DFT results

According to PBEsol, orthorhombic HfZrTi2O8 (C222) (+0.75% biaxial strain parallel to (001)) has an energy relative to the unstrained structure of 0.752 meV per atom and an average in-plane stress (σxx + σyy)/2 (tensile > 0) of 1.460 GPa.

According to PBE, a sheet of ZrSnSe2Te2 has a work function Φ of 5.36 eV.

According to GFN1-xTB (tight binding), orthorhombic Mo3ReS8 (Pmm2) (+1% strain along [100], no Poisson relaxation) has a computed electronic band gap of 0.00 eV.

At the rigid-ion Morse (force field) level, tetragonal SrCaZr2O6 (I-42m) (remark: without LO-TO splitting) shows a highest phonon wavenumber at q = 0 (without LO–TO splitting) of 950 cm⁻¹.

According to PET-OMat-S (machine-learned potential), a sheet of Al2InGaTeSe3 (+2% biaxial strain in its plane) has an energy relative to the unstrained structure of 6.155 meV per atom and an average in-plane stress (tensile positive) of 1.399 N/m.

At the PBE+D3(BJ) level, rhombohedral Bi2S3 (bismuth sulfide) (R-3m) shows a lowest optical phonon frequency at Γ (imaginary shown as negative) of 43.25 cm⁻¹.

At the optB88-vdW level, orthorhombic NbTi3Si4 (Pmmm) (remark: doubtful: it includes the strain energy of another functional's geometry) shows a formation energy from the elements of -0.40 eV/atom.

According to PW91, orthorhombic ZrTaGe2 (Pmm2) has an average volume per atom of 18.3 Å^3/atom.

At the r2SCAN level, orthorhombic Mo2SSe3 (Imm2) (+2% biaxial strain parallel to (010)) shows an electron band mass of 0.61 m₀.

According to r2SCAN, orthorhombic NaTiNi2F10 (Fdd2) has a magnetization M of 0.21 μ_B/atom.

At the LDA level, tetragonal Ba2RuSnO6 (P4/mmm) shows a density of states N(E) averaged over approximately EF ± 0.2 eV of 0.451 states/eV per atom.

According to PBE, tetragonal NaCa2Nb3O10 (P4/mmm) has a formation energy from the elements of -2.70 eV/atom.

According to PET-OMat-S (machine-learned potential), iron vanadate-II (shear strain of +2.25% between the [010] and [001] directions) has an energy relative to the unstrained structure of 1.122 meV per atom and a σ_shear of 1.274 GPa.

According to PBE, chalcopyrite copper aluminum disulfide (I-42d) has a formation energy from the elements of -0.82 eV/atom.

According to PBE, fcc ruthenium has an elastic stiffness coefficient c44 of 247.7 GPa, a VRH Poisson's ratio of 0.243, a polycrystalline P-wave velocity of 6.764 km s⁻¹, a shear sound speed (polycrystalline) of 3.943 km s⁻¹ and a Debye temperature from elastic constants of 542.8 K. Measurements on Ru (P63/mmc) find a longitudinal speed of sound of 6728 m/s (polycrystal, 293 K) and a transverse speed of sound of 3.93 km/s (single crystal, 295 K). Measurements on Ru (hcp, P63/mmc) find a Poisson's ratio of 0.25. Measurements on Ru (hexagonal, P63/mmc) find a Debye temperature of 600 K (approximate).

According to PBEsol, rock-salt HfN (Fm-3m) (+0.5% biaxial strain in the (001) plane) has an average volume per atom of 11.4 Å^3/atom. Measurements on unstrained HfN (Fm-3m) find a volume of 11.53 Å³/atom (diffraction).

At the PBEsol level, tetragonal BaPd2Sb2 (P4/mmm) shows a formation energy from the elements of -0.70 eV/atom.

According to PBEsol, monoclinic SnTi2O6 (C2) has a mean distance between the titanium site and the 4 closest atoms of 1.807 angstrom.

According to r2SCAN, hexagonal LuRu3B2 (P6/mmm) (+1.5% biaxial strain parallel to (0001)) has an a-axis lattice constant of 5.527 angstrom, a unit-cell parameter c of 2.982 angstrom, a theoretical density of 10.52 g/cc, an average distance from each atom to its closest neighbor of 2.317 angstrom, a minimum distance from Lu to its nearest neighbors of 2.982 angstrom and a largest Lu–ligand distance in the first coordination shell of 3.191 angstrom. In the lab, unstrained LuRu3B2 (P6/mmm) shows a = 5.439, c = 3.016 Å (diffraction).

According to PET-OMat-S (machine-learned potential), monoclinic Mg3MnO4 (C2/m) (uniaxial [001] strain of -0.75%) has an energy relative to the unstrained structure of 0.423 meV per atom and a σ (uniaxial, tension positive) of -1.832 GPa.

According to MACE-MPA-0 (machine-learned potential), trigonal MgHgSeTe (P3m1) has a lowest optical phonon frequency at Γ (imaginary shown as negative) of 35.97 cm⁻¹.

According to PET-OMAD-S (machine-learned potential), a sheet of Hf4TiSe10 (+1% biaxial strain in its plane) has an energy relative to the unstrained structure of 1.647 meV per atom and an average in-plane stress (tensile positive) of 0.673 N/m.

According to LDA, InGaAl2O6 (R3) has an electron band mass of 0.28 m₀.

According to LDA, trigonal Ga6AsSb5 (P3m1) has a computed electronic band gap of 0.00 eV.

At the MACE-MPA-0 (machine-learned potential) level, orthorhombic MgZnO2 (Ima2) (uniaxial [010] strain of +0.75%) shows an average volume per atom of 12.3 Å^3/atom.

According to PBEsol, tetragonal Mn2Fe2CoNi3 (P4mm) (+3% biaxial strain parallel to (001)) has an out-of-plane strain normal to (001) of -2.703 %.

According to PBEsol, Sr2ZrNbO6 (P4/mmm) has an average volume per atom of 13.5 Å^3/atom.

At the PBE+U level, monoclinic Ca4Cr6ReO16 (C2) shows an average volume per atom of 16.2 Å^3/atom.

According to HSE06@PBE, a sheet of PtTe2 (platinum ditelluride) (isotropic in-plane strain of +4%) has an ionization potential of 5.03 eV.

According to PET-OMAD-S (machine-learned potential), ZrMoN2 (P-3m1) (remark: without LO-TO splitting) has a highest phonon wavenumber at q = 0 (without LO–TO splitting) of 841 cm⁻¹.

According to HSE06@PBE, B3 beryllium sulfide (uniaxial [001] strain of -1.5%) has a computed minimum direct band gap of 6.809 eV.

According to HSE06, hexagonal Ga2TeSe (P-6m2) has a computed electronic band gap of 0.89 eV. Experimentally, GaTe0.5Se0.5 (alloy, monoclinic, C2/m) has a band gap of 1.8 eV (nanostructure, photoluminescence).